Compound; Space group; Case; experimental value; Functional; Remark; Result
(101)-oriented α-cuprous aluminum tetrabromide surface; -; slab thickness = 5.0 Å; bulk CuAlBr4 (P-42c): optical gap 4.39 eV (powder, diffuse reflectance onset); r2SCAN; -; calculated E_g 3.34 eV
Pb4SnTe5 (lead tin telluride); I4/mmm, tetragonal; (001) surface plane, slab thickness = 16.0 Å; -; HSEsol; -; electron affinity (EA) 3.71 eV
SrMgGe3 (strontium magnesium germanide); Cmcm, orthorhombic; -; -; r2SCAN; -; density of states within about 0.2 eV of the Fermi energy 0.290 states/eV per atom
Ca2BiO4; I41/amd; Mo substituting for Bi, 1 in 4; -; PBEsol; -; energy of substitution -4.97 eV
GaSiGe2C3N; Pm; -; -; HSE06; -; compression modulus 204 GPa
Hf6NiTe2 (hafnium nickel telluride); P31m, trigonal; neutral Te interstitial, pure-element reservoirs, 27-atom supercell; -; HSE06; doubtful: it includes the strain energy of another functional's geometry; defect formation energy 2.95 eV
YSc2Al6; P6/mmm; -; -; PBEsol; -; compression modulus 84 GPa
Ta5NbRh2; P-4m2; neutral Ta-on-Rh antisite, 32-atom cell, from the pure elements; -; r2SCAN+SOC; doubtful: it includes the strain energy of another functional's geometry; defect formation energy 1.37 eV